First-principles data

SnSi4C5 (R3m), (10-10) in-plane biaxial strain of -1% by PBE -> calculated lowest direct bandgap 2.009 eV
CsCu2Cl3 (Cmcm) by r2SCAN -> calculated lowest direct bandgap 2.310 eV; vs experiment: CsCu2Cl3 (Cmcm): optical gap = 4.33 eV (film, 90 K, optical absorption)
Hf2SSe3 (P3m1), (0001) in-plane biaxial strain of -0.5% by PBE+D3(BJ) -> calculated lowest direct bandgap 1.193 eV; vs experiment: unstrained Hf2SSe3 (alloy, P-3m1): band gap = 1.35 eV (300 K, optical absorption edge)
GaAlSb2 (Cm), shear strain of +2.25% between the [100] and [010] directions by HSE06@PBE -> calculated lowest direct bandgap 1.030 eV
hafnium orthosilicate (Cmmm) by r²SCANh -> calculated lowest direct bandgap 3.301 eV
In2Ga2SSe3, sheet by GLLB-SC -> calculated lowest direct bandgap 3.130 eV
CdHgSSe (P3m1), +1.6% uniaxial strain along [0001] by HSE06 -> calculated lowest direct bandgap 0.480 eV
GeSi4C5 (Cm), constrained to the SnSi4C5 lattice by PBEsol -> calculated lowest direct bandgap 1.941 eV
Ba2HgIn2O6 (R-3m) by HSE06@PBE -> calculated lowest direct bandgap 1.640 eV
CuAu-I-type Ga2SbAs by r2SCAN -> calculated lowest direct bandgap 0.257 eV; vs experiment: GaAs0.5Sb0.5 (alloy, F-43m): band gap = 0.81 eV
CaSc2Si2O8 (P-3c1) by PBE -> calculated lowest direct bandgap 4.769 eV
AlB5P6 (P-62m), at p = 2 GPa by PBE0@PBE -> calculated lowest direct bandgap 1.447 eV
TiSiC2 (P3m1) by HSE06 -> calculated lowest direct bandgap 1.732 eV
B1 sodium bromide, (111) in-plane biaxial strain of -1.5% by PBEsol -> calculated lowest direct bandgap 3.942 eV; vs experiment: unstrained NaBr (NaCl structure, Fm-3m): band gap = 7.5 eV (approximate value)
Ru2GeSi (P21) by PBE+rVV10L -> calculated lowest direct bandgap 0.271 eV; vs experiment: RuSi0.5Ge0.5 (alloy, P213): band gap = 0.2 eV (electrical transport)
AgLaNCl (R3m), (0001) in-plane biaxial strain of +3% by LDA -> calculated lowest direct bandgap 2.304 eV